Computed values

Calculations on the VTc(110)/Zn2SnO4(010) [spinel (110)] contact with r2SCAN+rVV10 with HSE06 band edges (remark: this method failed a lab check: a barrier's change between two metals on one substrate) yield an electron barrier of -0.0586 eV and a hole barrier of 2.87 eV. With r2SCAN+rVV10 with HSE06 band edges, we obtain for an Ar(100)/NaF(100) junction a valence offset (film less substrate) of -2.66 eV and a conduction offset (film less substrate) of -1.08 eV. With r2SCAN+rVV10, we obtain for BN in F-43m, #216 a volume of 6 Å³ per atom. Measurements on it find a volume of 5.91 Å³/atom (diffraction). Calculations on the ZnTe0.75Se0.25/Hg0.1875Cd0.5Mg0.3125S0.5Se0.5 heterojunction, (001) orientation, at the in-plane lattice constant of InP with HSE06 + SOC yield an electron barrier from the first layer into the second of -1.09 eV, a hole barrier from the first layer into the second of 1.08 eV, a computed first layer's gap of 1.86 eV and a computed second layer's gap of 1.86 eV. Calculations on a K(110)/Ta2C(0001) stack with r2SCAN+rVV10 yield a work of separation of 1.21 J/m², a shortest distance across of 3.23 Å and a contact potential of -2.62 eV. Calculations on a rhombohedral CuAlO2(01-12)/AgScO2(01-12) junction, fit 2 with r2SCAN+rVV10 with HSE06 band edges yield a valence offset (film less substrate) of 0.674 eV and a conduction offset (film less substrate) of 0.649 eV. Calculations on a film of Mo(110) on LiNbO3(11−20) with r2SCAN+rVV10 (remark: this method failed a lab check: a work of adhesion's change between two substrates) yield a work of separation of 2.19 J/m², a work of adhesion (at most twice the metal's surface energy) of 2.19 J/m² and a contact angle of 111 degrees. With r2SCAN+rVV10, we obtain for a film of Os(0001) on CuAlO2(01−12) a spacing of 2.03 Å. With r2SCAN, we obtain for corundum-type In2O3 in R-3c a formation energy of -1.8 eV per atom. In experiments on it, the formation enthalpy is -925.92 kJ/mol (α, 298 K). With r2SCAN+rVV10, we obtain for an Y2C(0001)/TaTe2(20-1) stack a work of separation of 2.54 J/m², a shortest distance across of 3.06 Å and a contact potential of -1.07 eV. Calculations on a Cu(111)/Pd13Te3(111) stack with r2SCAN+rVV10 yield a work of separation of 2.89 J/m², a shortest distance across of 2.42 Å and a contact potential of 0.303 eV. Calculations on single-layer WS2 on a Tl(0001) electrode with r2SCAN+rVV10 yield a unrelaxed work of separation of 0.439 J/m², a spacing of 3.16 Å, a work function of the contact of 3.53 eV and a change of vacuum level on adding the sheet of 0.611 eV. With r2SCAN+rVV10 with HSE06 band edges, we obtain for a SrF2(110)/Ba3V2O8(01-12) junction a valence offset (film less substrate) of -2.38 eV and a conduction offset (film less substrate) of 1.35 eV. With r2SCAN+rVV10, we obtain for Fm-3m RbCl(100) on P63/mmc InGaO3(10-12) a work of separation of 0.424 J/m², a shortest distance across of 2.53 Å and an interface dipole of -1.18 eV. With r2SCAN+rVV10 with HSE06 band edges, we obtain for the TiN(100)/BaF2(110) contact (remark: this method failed a lab check: a barrier's change between two metals on one substrate) an electron barrier of 1.59 eV and a hole barrier of 7.25 eV. With r2SCAN+rVV10 with HSE06 band edges, we obtain for a SrCl2(111)/PdSe2(001) junction a valence offset (film less substrate) of -2.99 eV. Calculations on a film of Rh(111) on polar orthorhombic hafnia-type ZrO2(210) with r2SCAN+rVV10 yield a spacing of 1.83 Å. Calculations on a TiAlN2(001) [rock salt (100)]/KZnF3(110) stack, fit 3 with r2SCAN+rVV10 (remark: this method failed a lab check: work of separation) yield a work of separation of 1.41 J/m². Calculations on the (012) NbV2W7 surface in P2/m, #10 with r2SCAN yield a work function of 4.1 eV. Calculations on P6/mmm NbAu2(10-10) on P-3m1 MgO2H2(0001) with r2SCAN+rVV10 yield a shortest distance across of 1.86 Å and an interface dipole of 3.85 eV. Calculations on a Sb(0001)/hexagonal Si3N4(10-10) stack with r2SCAN+rVV10 (remark: this method failed a lab check: work of separation) yield a work of separation of 1.07 J/m². With r2SCAN, we obtain for MnFe4CoRh2 in P4/nmm a volume of 13 Å³ per atom. Calculations on Hf3Zr3TaOs2 in I4mm with r2SCAN yield a magnetic moment of 0.0 μB per atom. Calculations on a NaBr(100)/La2O2S(01-11) junction, fit 2 with r2SCAN+rVV10 with HSE06 band edges yield a valence offset (film less substrate) of -1.16 eV and a conduction offset (film less substrate) of 0.0969 eV. With r2SCAN+rVV10 with HSE06 band edges, we obtain for a cubic C(100)/Zr3GeO8(001) junction a valence offset (film less substrate) of 2.87 eV and a conduction offset (film less substrate) of 2.46 eV. With r2SCAN+rVV10, we obtain for a TiN(100)/monoclinic ZrO2(110) stack (remark: this method failed a lab check: work of separation) a work of separation of 1.32 J/m². Calculations on Fm-3m SrSe(100) on Pnna GeAsSe(001) with r2SCAN+rVV10 yield a work of separation of 0.315 J/m², a shortest distance across of 3.35 Å and an interface dipole of -0.402 eV. Calculations on an Al(100)/SnF4(001) stack with r2SCAN+rVV10 yield a shortest distance across of 1.88 Å and an interface dipole of -2.48 eV. Calculations on Fm-3m KCl(110) on P63mc BeO(11-20), fit 2 with r2SCAN+rVV10 with HSE06 band edges yield a valence offset (film less substrate) of 1.06 eV and a conduction offset (film less substrate) of -1.94 eV. Calculations on a film of V(110) on TiC(001) with r2SCAN+rVV10 yield a work of separation of 4.43 J/m², a work of adhesion (at most twice the metal's surface energy) of 4.43 J/m², a contact angle of 59.0 degrees and a spacing of 1.75 Å. With r2SCAN+rVV10, we obtain for a film of Cr(110) on C-terminated Ti3AlC(001) a work of separation of 3.70 J/m², a work of adhesion (at most twice the metal's surface energy) of 3.70 J/m² and a spacing of 1.68 Å. Calculations on HoPtAl in Pnma with r2SCAN yield a bulk modulus of 126 GPa.